| Crystal | Space group | Case | lab value | Method | Result |
|---|---|---|---|---|---|
| Li₂CrF₆ | P4₂/mnm | - | - | GGA-PBEsol | lattice constant a 4.578 Å; lattice constant c 8.839 Å; density 3.224 g/cm³; mean distance to the nearest neighbour 1.863 Å; shortest distance between two atoms 1.816 Å |
| WMoAgAl5 | P4/mmm | - | - | LDA | lattice constant a 3.813 Å; lattice constant c 8.219 Å |
| Hf₂Ti₃N₅ | Immm | Se_N center (next to 6 Ti), 20% Se-doped | - | r²SCAN | lattice constant a 3.249 Å; lattice constant b 4.350 Å; lattice constant c 17.36 Å; mean distance from the doped site to its 6 nearest neighbours 2.691 Å; change in volume per atom 17.87 % |
| Ti₂ZrSSe₅ | P3m1 | Bi_Se center (site 3 of 5), 5% Bi-doped | - | PBE+D3(BJ) | lattice constant a 3.558 Å; lattice constant c 17.70 Å; mean distance from the doped site to its 3 nearest neighbours 2.942 Å; change in volume per atom 0.905 % |
| A15 Mo₃Ga | Pm3̄n | Ge_Ga center, 1-in-8 replacement | - | GGA-PBEsol | lattice constant a 4.914 Å; mean distance from the doped site to its 12 nearest neighbours 2.746 Å; change in volume per atom -0.031 % |
| SnSiGe₂ | P3m1 | As_Ge center (next to 1 Ge and 3 Sn), 5.56% As doping, +2% biaxial strain in the (0001) plane | - | LDA | lattice constant a 4.146 Å; lattice constant c 6.701 Å; mean distance from the doped site to its 4 nearest neighbours 2.598 Å; change in volume per atom -0.021 % |
| rhombohedral bismuth | - | - | a = 4.546 Å (rhombohedral), density = 9.78 g/cm³ (rhombohedral, 293 K) | GGA-PBE | lattice constant a 4.590 Å; lattice constant c 12.11 Å; density 9.425 g/cm³; mean distance to the nearest neighbour 3.110 Å; shortest distance between two atoms 3.110 Å |
| Hf3S2Se2Te2 | - | P substituting for Te in a sheet, 1 in 6 | - | r²SCAN | lattice constant a 3.730 Å; lattice constant b 19.63 Å; height between the outermost atoms 3.843 Å; mean distance from the doped site to its 3 nearest neighbours 2.507 Å; change in area per atom -1.683 % |
| ZrTi₂V₂N₅ | Immm | - | - | GGA-PBE | lattice constant a 3.031 Å; lattice constant b 4.305 Å; lattice constant c 15.05 Å; density 6.068 g/cm³; mean distance to the nearest neighbour 2.094 Å; mean distance from V to its 6 nearest neighbours 2.106 Å |
| cubic aluminium phosphide | - | Ge_P center, 1-in-16 replacement | - | GGA-PBE | lattice constant a 5.525 Å; mean distance from the doped site to its 4 nearest neighbours 2.455 Å; change in volume per atom 1.055 % |
| B1 lead(II) selenide | - | - | a = 6.124 Å, density = 8.08 g/cm³ (clausthalite, given as specific gravity, natural mineral) | LDA | lattice constant a 6.031 Å; density 8.665 g/cm³; mean distance to the nearest neighbour 3.016 Å; shortest distance between two atoms 3.016 Å |
| YSc₅N₆ | Pmmm | Pb_Sc center (site 2 of 3), 1-in-10 replacement | - | r²SCAN | lattice constant a 3.259 Å; lattice constant b 4.628 Å; lattice constant c 9.780 Å; mean distance from the doped site to its 6 nearest neighbours 2.365 Å; change in volume per atom 2.256 % |
| WC-type tantalum mononitride | - | ε_biaxial = -1%, strain plane (0001) | unstrained TaN (P-6m2): a = 2.938, c = 2.883 Å (diffraction) | GGA-PBEsol | lattice constant a 2.894 Å; lattice constant c 2.886 Å |
| Al₂PAs | P3m1 | Ga_Al center (site 3 of 6), 1-in-24 replacement | - | r²SCAN | lattice constant a 3.935 Å; lattice constant c 19.41 Å; mean distance from the doped site to its 4 nearest neighbours 2.420 Å; change in volume per atom -0.032 % |
| Hf₂S₂SeTe | Pm | - | - | r2SCAN+D3(BJ) | lattice constant a 6.274 Å; lattice constant b 3.735 Å; lattice constant c 6.464 Å; density 6.881 g/cm³; mean distance to the nearest neighbour 2.610 Å; β of the conventional cell 90.30 ° |
| CdZnSeS | Pmm2 | - | - | GGA-PBE | lattice constant a 4.072 Å; lattice constant b 4.120 Å; lattice constant c 5.881 Å |
| gold (Au) | Im3̄m | - | - | GGA-PBE | lattice constant a 3.298 Å |
| Ta₃Nb₂ | C2/m | Pb_Ta center (site 2 of 2), 1-in-15 replacement | - | LDA | lattice constant a 10.29 Å; lattice constant b 3.258 Å; lattice constant c 7.274 Å; mean distance from the doped site to its 8 nearest neighbours 2.926 Å; change in volume per atom 1.169 % |
| TiMoN₂ | P6̄m2 | - | - | GGA-PBE | lattice constant a 2.868 Å; lattice constant c 5.582 Å |
| PdPtSi₂ | P2₁/m | Ag_Pt center, 12.5% Ag-doped | - | GGA-PBEsol | lattice constant a 5.566 Å; lattice constant b 3.546 Å; lattice constant c 6.005 Å; mean distance from the doped site to its 10 nearest neighbours 2.693 Å; change in volume per atom 0.614 % |
| CsPt₂Se₃ | R3̄m | As_Se center, 1-in-12 replacement | - | LDA | lattice constant a 7.424 Å; lattice constant c 20.36 Å; mean distance from the doped site to its 3 nearest neighbours 2.406 Å; change in volume per atom 0.402 % |
| YAuGe | P6₃mc | - | a = 4.406, c = 7.301 Å (single crystal, 295 K, single-crystal X-ray diffraction) | GGA-PBE | lattice constant a 4.475 Å; lattice constant c 7.342 Å; density 9.351 g/cm³; mean distance to the nearest neighbour 2.767 Å; shortest distance between two atoms 2.653 Å |
| NaCl-type tin monoselenide | - | In_Sn center, 1-in-16 replacement | - | GGA-PBE | lattice constant a 6.059 Å; mean distance from the doped site to its 6 nearest neighbours 3.036 Å; change in volume per atom -0.355 % |
| MoRe3S4Te4 | R3m | - | - | r²SCAN | lattice constant a 7.142 Å; lattice constant c 17.84 Å |